DFT results

We ran r2SCAN+SOC on ordered In0.5Ga0.5Se0.75S0.25 (Pm, no. 6) and found that its hole effective mass mh* harmonically averaged over directions is 0.645 m₀ and its formation energy referenced to the P21/m phases of InGaS2 and InGaSe2 is -0.485 meV atom⁻¹.
When lanthanum trialuminide (LaAl3) (Pm-3m, no. 221) is calculated with WC (remark: doubtful: it includes the strain energy of another functional's geometry), the total-energy difference E − E_P63/mmc is 130.8 meV atom⁻¹.
We ran HSE06 hybrid DFT on LaPtRh (Imma, no. 74) (remark: doubtful: it includes the strain energy of another functional's geometry) and found that its formation energy is -1.04 eV/atom.
When AlAuCuZr (F-43m, no. 216) is calculated with r2SCAN meta-GGA, the crystallographic density Dx is 9.453 g/cm3, the average distance from each atom to its closest neighbor is 2.785 Å, the lattice parameter along the a axis is 6.432 Å and the average Au-site bond length (8 nearest neighbors) is 2.785 Å.
We ran HSE06 hybrid DFT on AuGaZr (P-6m2, no. 187) and found that its formation energy is -0.69 eV/atom.
Measurements on NbNi (amorphous) find a Young's modulus of 132 GPa (298 K). When NbNi (P21/m, no. 11) is calculated with DFT (PBEsol), the density of states within about 0.2 eV of the Fermi energy is 1.078 states/eV per atom, the mean Fermi speed is 3.127 10⁵ m/s, the G_VRH is 71.25 GPa, the E_VRH is 192.0 GPa, the orientationally averaged unscreened plasma frequency is 5.270 eV and the direction-averaged ρλ is 7.082 10⁻¹⁶ Ω m².
When Ba2BiLaO6 (R-3, no. 148) is calculated with DFT (PBEsol) (remark: without LO-TO splitting), the highest Γ-point phonon frequency is 631 cm-1.
We ran r2SCAN meta-GGA on Mo2NiPt (Pmm2, no. 25) and found that its formation energy is -0.15 eV/atom.
When RhSbSe (P213, no. 198) is calculated with DFT (PBEsol), the cell volume per atom is 19.5 Å^3/atom.
When C4HfSi2Ta (P3m1, no. 156) is calculated with DFT (PBEsol), the density of states within about 0.2 eV of the Fermi energy is 0.377 states/eV per atom, the G_VRH is 61.02 GPa, the E_VRH is 165.6 GPa, the c11 is 325.1 GPa, the c12 is 111.9 GPa and the c13 is 121.9 GPa.
We ran r2SCAN meta-GGA on ordered LiMg0.5Hg0.5F3 (R3, no. 146) (uniaxial [0001] strain of +2%) and found that its lattice parameter along the a axis is 5.207 Å, its cell length c is 14.31 Å, its crystallographic density Dx is 5.229 g/cm3, its average distance from each atom to its closest neighbor is 1.963 Å, its minimum first-shell distance around Hg is 2.233 Å and its distance from mercury to the furthest atom in its first coordination sphere is 2.406 Å.
We ran r2SCAN meta-GGA on CdIn2N4Si (I-42m, no. 121) (at a pressure of 15 GPa) and found that its cell volume per atom is 12.6 Å^3/atom.
Experimentally, Pt3Sn (Pm-3m) has a volume of 16.00 Å³/atom (diffraction). We ran revTPSS on Pt3Sn (P63/mmc, no. 194) and found that its cell volume per atom is 16.1 Å^3/atom.
We ran DFT (PBEsol) on ordered Ba0.25Ca0.75S (P4/mmm, no. 123) and found that its c33 is 125.7 GPa, its c44 is 26.38 GPa, its polycrystalline Poisson's ratio ν (Hill average) is 0.243, its longitudinal wave velocity of the polycrystalline aggregate is 5.627 km/s, its vt (polycrystal) is 3.277 km/s and its Debye characteristic temperature from elastic data is 369.6 K.
Experimentally, unstrained MgTe (F-43m) has a band gap of 3.5 eV (quoted in the Experimental column of Table 1). When zinc-blende magnesium telluride (-2% isotropic strain within the (111) plane) is calculated with HSE06 hybrid DFT, the calculated electronic band gap is 3.26 eV.
When Al2Cu3IrTa2 (P4mm, no. 99) is calculated with BEEF-vdW, the formation energy is -0.26 eV/atom.